Calculated properties

Within PBEsol, the (110) HfVGe surface (space group I4/mmm) is found to have a surface formation energy of 2.24 J m⁻². AgAlTe2 (space group P-4m2) was studied in r2SCAN, where its computed lowest direct bandgap equals 1.07 eV. Experiment gives AgAlTe2 (I-42d) a band gap of 2.3 eV. Within r2SCAN, the (120) Ba24CrZr5O36 surface (space group P-1) is found to have a surface formation energy of 0.67 J m⁻². Within r2SCAN, Zr2Mn3Ni (space group R-3m) is found to have an enthalpy of formation of -0.25 eV per atom.